Q: What does DFT-r2SCAN give for Au₄AgSb (gold silver antimonide) (No. 12)?
A: The cell volume per atom is 19 A^3/atom.

Task: estimate the HISS result for HfTi₃C₂N₂ (No. 166).
Answer: cell volume per atom 10 A^3/atom

Q: What does DFT-PBEsol give for KTaN₂ (potassium tantalum nitride) (No. 227)?
A: The cell volume per atom is 22 A^3/atom.

Task: estimate the GFN1-xTB (tight binding) result for the W-Rh compound WRh₇ (No. 225).
Answer: cell volume per atom 14 A^3/atom

Q: What does PET-OMat-S+D3(BJ) (machine-learned potential) give for C₈H₁₂O₄ (No. 2) (at 6 GPa)?
A: The cell volume per atom is 7 A^3/atom.
In the lab, C8H12O4 (P-1) at ambient pressure shows a volume of 8.54 Å³/atom (298 K, diffraction).

Task: estimate the DFT-PBEsol result for WMoRuNi (Pmm2) (-1.6% uniaxial strain along [010]).
Answer: cell volume per atom 14 A^3/atom

Task: estimate the DFT-r2SCAN result for the V-Co compound VCo (No. 221) (-1.5% strain applied along the [111] axis).
Answer: cell volume per atom 12 A^3/atom

Task: estimate the DFT-HSE06 result for HfZr2Pt4Bi4 (I-42m).
Answer: cell volume per atom 24 A^3/atom

Task: estimate the DFT-HSE06 result for Ti₂TaV₃C₄ (titanium tantalum vanadium carbide) (No. 164).
Answer: cell volume per atom 11 A^3/atom

Q: What does PET-OMat-S (machine-learned potential) give for Ba4Sn3Ge9 (Cm) (-1.6% uniaxial strain along [001])?
A: The cell volume per atom is 27 A^3/atom.

Task: estimate the PET-MAD-S 1.6 (machine-learned potential) result for the Co-Au-Cu-Bi compound CoAuCuBi₃ (No. 164) (at 1.5 GPa).
Answer: cell volume per atom 21 A^3/atom

Task: estimate the DFT-r2SCAN result for the La-Fe-Co-Ni compound La₃Fe₂Co₆Ni (No. 166).
Answer: cell volume per atom 16 A^3/atom

Task: estimate the MACE-MPA-0 (machine-learned potential) result for Sc₂SbSe (No. 166) ((112̄0) plane strained biaxially by -1.2%).
Answer: cell volume per atom 23 A^3/atom

Q: What does r²SCAN+D3(BJ) give for Sc₂Bi₂Sb₂Te₉ (No. 8) (at 4 GPa)?
A: The cell volume per atom is 30 A^3/atom.

Task: estimate the PET-OMat-S (machine-learned potential) result for Rb₂NiBrCl₂I (No. 38).
Answer: cell volume per atom 37 A^3/atom

Q: What does DFT-HSE06 give for Li2Ga2S3Te (C2)?
A: The cell volume per atom is 22 A^3/atom.